First-principles data

DFT-HSE06 run on PtGeSe (Pca21) finished: calculated minimum vertical gap between the valence and conduction bands = 1.55 eV, ρ_calc = 10.48 g cm⁻³, energy above the convex hull of competing phases = -172 meV atom⁻¹ [expt.: density = 10.57 g/cm³ (X-ray density)]
DFT-HSE06 run on cesium iodate (CsIO3) (R3m) finished: calculated minimum vertical gap between the valence and conduction bands = 4.11 eV [expt.: band gap = 4.2 eV (powder)]